DFT results

MACE-MPA-0 (a learned potential that was trained on PBE), at its own relaxed structure and not DFT's predicts that rock-salt RbBr has a formation energy from the elements of -1.77 eV/atom. Experimentally, RbBr (Fm-3m) has a formation enthalpy of -394.6 kJ/mol (cubic, 298 K).
PBE+D3 predicts that α-SnSe has a formation energy from the elements of -0.46 eV/atom. When SnSe (Pnma) is measured, the formation enthalpy is -91 kJ/mol, or -0.47 eV/atom (298 K, thermochemical tables).
BLYP predicts that 1T-HfTe2 in P-3m1 (remark: it relaxed far from the starting structure) has a formation energy from the elements of -0.89 eV/atom.
rVV10 gives hexagonal Laves phase GdRu2 a formation energy from the elements of -0.28 eV/atom. Experiment gives it a formation enthalpy of -65.1 kJ/mol (powder, direct synthesis calorimetry).
BLYP gives YAG (Y3Al5O12) a formation energy from the elements of -3.46 eV/atom. In experiments on it, the formation enthalpy is -7177 kJ/mol (298 K, calorimetry).
BLYP gives SrGeO3 in Pm-3m a formation energy from the elements of -2.14 eV/atom.
BEEF-vdW predicts that α-Sr3(PO4)2 has a formation energy from the elements of -2.94 eV/atom. Experiment gives it a formation enthalpy of -985.4 kcal/mol, or -3.287 eV/atom (298 K).
DFT-PBE predicts that orthorhombic Rb2AgVS4 in Fddd has a formation energy from the elements of -0.98 eV/atom.